Within r2SCANh, Hg2STe (P3m1) (-1% biaxial strain in the (0001) plane) (remark: doubtful: the k-mesh, or the interpolation on it, may be too coarse) is found to have a calculated Eg (direct) of 0.270 eV.
TlGaF4 (I-4m2) was studied in GW (G0W0@PBE), where its calculated Eg (direct) equals 7.114 eV.
Cs3TaO8 (I-42m) (ε_biax = +3% in the (110) plane, all other strains zero) was studied in HSE06@PBE, where its calculated Eg (direct) equals 5.403 eV.
Within PBE0@PBE, GeSnO3 (Pm-3m) is found to have a calculated Eg (direct) of 4.386 eV.
Al2PAs (R3m) was studied in B3LYP, where its calculated Eg (direct) equals 3.509 eV.
GaAl3N4 (Pm) (shear strain of +3.6% between the [100] and [010] directions) was studied in HSE06+D3(BJ)-ATM, where its calculated Eg (direct) equals 4.816 eV. In experiments on Al0.75Ga0.25N (alloy, wurtzite, P63mc), the band gap is 5.25 eV (film, 300 K, deep-UV photoluminescence).
Ba2SrZr2SnO9 (P3m1) (+2% isotropic strain within the (0001) plane) was studied in GLLB-SC, where its calculated Eg (direct) equals 6.978 eV.
Within hybrid DFT (HSE06), a sheet of BiSb3Se2Te4 (+1.6% uniaxial strain in its plane, at right angles to a shortest lattice vector, other dimensions held) is found to have a calculated Eg (direct) of 1.280 eV.
ZrI4 (P-43m) (ε_biax = +2% in the (001) plane, all other strains zero) was studied in PBE0@PBE, where its calculated Eg (direct) equals 4.690 eV.
Ba2LaNbO6 (C2/m) was studied in AM05, where its calculated Eg (direct) equals 3.167 eV.
Pb3S2Se (I4/mmm) (-0.5% isotropic strain within the (001) plane) was studied in HSE06@PBE, where its calculated Eg (direct) equals 0.481 eV.
Cd2AsI (R3m) was studied in hybrid DFT (HSE06), where its calculated Eg (direct) equals 0.549 eV.
half-Heusler ScPtSb was studied in HSEsol, where its calculated Eg (direct) equals 1.440 eV.
Within GLLB-SC, InGaO3 (Cm) is found to have a calculated Eg (direct) of 2.913 eV. Measurements on InGaO3 (β-Ga2O3 type, C2/m) find a band gap of 3.3 eV (approximate).
Ga2AlAs3 (P3m1) was studied in HSE06@PBE, where its calculated Eg (direct) equals 1.538 eV.
Al3PAs2 (Imm2) was studied in PBEsol0, where its calculated Eg (direct) equals 3.009 eV.
rock-salt CdO was studied in r2SCAN+rVV10 (remark: doubtful: the gap is so narrow that the bands may be crossed or inverted), where its calculated Eg (direct) equals 1.360 eV. In experiments on it, the smallest direct gap is 2.3 eV (approximate).
Within hybrid DFT (HSE06), NaScSe2 (R-3m) is found to have a calculated Eg (direct) of 3.047 eV.
Within hybrid DFT (HSE06), NaSnP (P63mc) (+2% isotropic strain within the (10-10) plane) is found to have a calculated Eg (direct) of 1.550 eV.
Within DFT-LDA, BaZnOS (Cmcm) is found to have a calculated Eg (direct) of 2.169 eV.
Within PBEsol0, Zn2SnGeO6 (R3) is found to have a calculated Eg (direct) of 3.932 eV.
InAlP2 (P-4m2) (-0.5% isotropic strain within the (001) plane) was studied in rSCAN, where its calculated Eg (direct) equals 2.129 eV. Measurements on In0.5Al0.5P (zincblende random alloy, F-43m) find a smallest direct gap of 2.6 eV (film, low-temperature optical absorption).
A 2D sheet of Sb2Se2Te (under an in-plane biaxial strain of +3%) was studied in DFT-LDA, where its calculated Eg (direct) equals 0.943 eV.
CSiO4 (P-3m1) was studied in RPBE, where its calculated Eg (direct) equals 1.415 eV.